Simulation summary

The (001) surface of PdNiGe (space group P4/nmm) (12.4 Å film) was studied in DFT (PBE), where its work function equals 4.12 eV.
Within PET-OMat-S+D3(BJ) (machine-learned potential), a neutral tungsten-on-molybdenum antisite (W_Mo) (next to 3 S and 3 Se) in W2Mo2S3Se5 (space group No. 156) (relative to the pure elements, supercell of 36 atoms) is found to have a defect formation enthalpy ΔH_f of 0.30 eV.
Within PET-OMAD-S (machine-learned potential), In2GaSc3N6 (space group No. 157) is found to have a compression modulus of 143 GPa.
Within DFT (PBEsol), the (11-20) face of CuTiO2 (space group No. 166) (slab thickness = 5.8 Å) is found to have a specific surface energy of 1.22 J m-2.
Within DFT (r2SCAN), a neutral indium-on-scandium antisite (In_Sc) (site 3 of 3) in Sc5InN6 (space group No. 164) (relative to the pure elements, supercell of 36 atoms) is found to have a defect formation enthalpy ΔH_f of 4.75 eV.
RhCo (space group No. 187) was studied in DFT (PBE), where its density of states within about 0.2 eV of the Fermi energy equals 1.102 states/eV per atom, its average Fermi velocity equals 3.599 10⁵ m/s, its spin polarisation near the Fermi level equals -13.01 % and its maximum spin magnetic moment on a single atom equals 1.890 Bohr magnetons.
rock-salt SrO (space group Fm-3m) was studied in rigid-ion Morse (force field), where its volume per atom equals 17.0 Å^3/atom. In experiments on SrO (Fm-3m), the volume is 17.01 Å³/atom (diffraction).
Within DFT (PBEsol), the (110) face of CoAuAgGa (space group No. 99) (slab thickness = 8.2 Å) is found to have a specific surface energy of 1.31 J m-2.
The (010) face of CdZnSe2 (space group No. 26) (slab thickness = 21.6 Å) was studied in PBEsol+U, where its E_vac − E_CBM equals 4.51 eV.
A (111) film of Fe (about 7 Å thick) was studied in DFT (r2SCAN), where its net spin moment equals 2.70 μB/atom.
Within DFT (PBE), the (100) face of t-HfO2 (slab thickness = 8.9 Å) (remark: doubtful: it includes the strain energy of another functional's geometry) is found to have a specific surface energy of 1.40 J m-2.
Aluminum substituting for silicon (Al_Si) in Mg2GeSiO6 (space group No. 146) (1 out of 4) was studied in PET-OMat-S (machine-learned potential), where its substitution energy E_sub equals 0.71 eV.
The (11-20) surface of Ga5P3As2 (space group R3m) (3.9 Å film) was studied in DFT-LDA (remark: doubtful: it includes the strain energy of another functional's geometry), where its specific surface energy equals 0.72 J m-2.
Sn4SiGe3 (space group No. 156) (+3% biaxial strain in the (0001) plane, indexed on the ordered cell) was studied in DFT (r2SCAN), where its density of states within about 0.4 eV of the Fermi energy equals 0.105 states/eV per atom.
A neutral vacancy on the tellurium sublattice (V_Te) (site 6 of 9) in BiSb5Te9 (space group No. 1) (calculated in a cell of 30 atoms) was studied in r2SCAN+D3(BJ), where its average displacement of first-nearest-neighbor atoms away from the defect site equals -0.152 angstrom and its max. displacement of host atoms equals 0.857 angstrom.
Within MACE-MPA-0 (machine-learned potential), Mg2HfZrO6 (space group No. 146) is found to have a volume per atom of 11.9 Å^3/atom.